DFT results

formula, space group, system, lab value, theory, remark, result
SrO, P63/mmc, -, "SrO (rock-salt, Fm-3m): refractive index 1.87 (at 589 nm)", DD-r2SCANH, -, strong-absorption onset (α = 10 μm⁻¹) 5.879 eV; spectral reflectance at 589 nm 8.467 %; optical constant n at 589 nm 1.821; extinction coefficient at 589 nm 0.000; optical constant n at 193 nm 2.170; extinction coefficient at 193 nm 0.238
KTaO3, Pm-3m, +1% biaxial strain in the (110) plane, KTaO3 (Pm-3m): band gap 3.6 eV (n-type), HSE06, -, calculated band gap 3.43 eV
Au-Sn compound AuSn, #11, -, "AuSn (nickel arsenide structure, P63/mmc): formation enthalpy -31 kJ/mol", HSE06, doubtful: it includes the strain energy of another functional's geometry, formation energy from the elements -0.10 eV per atom
MnFe2SiGe, #10, -, -, r²SCAN, -, density of states N(E) averaged over approximately EF ± 0.4 eV 0.588 states/eV per atom; spin polarization around the Fermi energy -30.78 %; highest spin magnetic moment among all atomic sites 3.437 μB
LTO La2CuO4, -, -, "a = 3.807, c = 13.17 Å (distorted K2NiF4 type, pseudo-tetragonal cell, on the paper's own axes), density 7.03 g/cm³ (single crystal, annealed in N2)", r²SCAN, -, unit cell dimension a 5.312 Å; b-axis length 13.12 Å; c lattice constant 5.472 Å; ρ 7.059 g/cc; average nearest-neighbor distance 2.149 Å; shortest Cu–neighbor distance in the first coordination shell 1.911 Å
W2N3, P63/mmc, at 6 GPa, -, rVV10, -, calculated band gap 0.00 eV
potassium osmium fluoride (KOsF6), #148, -, volume 15.14 Å³/atom (diffraction), PET-OMat-S (machine-learned potential), -, average volume per atom 16.3 Å3/atom
PdAuCu3In, P3m1, -, -, PBEsol, -, calculated band gap 0.00 eV
Nb-Ru-Ag compound Nb2RuAg3, #194, -, -, HSE06, -, calculated band gap 0.00 eV
CsTlRuF6, F-43m, -, -, TM, doubtful: it includes the strain energy of another functional's geometry, formation energy from the elements -2.13 eV per atom
C6H4BrNO, P21, -, "volume 11.84 Å³/atom (100 K, diffraction)", r2SCAN+D3(BJ), -, average volume per atom 11.9 Å3/atom
vanadium titanium carbide (VTi2C2), #194, -, -, PBEsol, -, formation energy from the elements -0.64 eV per atom
lanthanum rhodium aluminum silicide (LaRhAl4Si2), #123, -, -, LDA, -, density of states N(E) averaged over approximately EF ± 0.2 eV 0.303 states/eV per atom
ZrTe, P63mc, -, ZrTe (P-6m2): volume 23.68 Å³/atom (diffraction), PBEsol, -, average volume per atom 26.9 Å3/atom
La-Ag-Ni-Sn compound La3Ag2NiSn3, #189, -, -, SG4, -, average volume per atom 23.8 Å3/atom
ordered Sc0.2In0.6Al0.2N, #160, -, -, PBEsol, -, B0 147 GPa
C14H30Cl2N4O8, #1, pressurized to 4 GPa, -, r2SCAN+D3(BJ), doubtful: the cell isn't fully relaxed, lowest zone-center optical phonon frequency (negative if imaginary) 46.37 1/cm
SNF3, #62, -, -, LDA, -, calculated band gap 3.69 eV
ordered Cd0.75Hg0.25S, #160, +1% (11-20) biaxial strain, -, PBEsol, -, strong-absorption onset (α = 10 μm⁻¹) 2.217 eV; spectral reflectance at 589 nm 23.48 %; optical constant n at 589 nm 2.811; extinction coefficient at 589 nm 0.412; optical constant n at 193 nm 1.985; extinction coefficient at 193 nm 1.558
karrooite (MgTi2O5), #63, -, formation enthalpy -2508.1 kJ/mol (298 K), r²SCAN, -, formation energy from the elements -3.32 eV per atom
Ca-Gd-Cd compound CaGd3Cd12, #187, -, -, r²SCAN, -, total magnetic moment per atom 1.42 μB/atom
indium germanide (In7Ge5), #25, -, -, r²SCAN, -, density of states N(E) averaged over approximately EF ± 0.4 eV 0.401 states/eV per atom
C10H8N3O6V, #5, -, "volume 10.31 Å³/atom (293 K, diffraction)", r2SCAN+D3(BJ)-ATM, -, average volume per atom 9.9 Å3/atom
NiAs-type TiTe, -, pressurized to 3 GPa, -, N12, -, calculated band gap 0.00 eV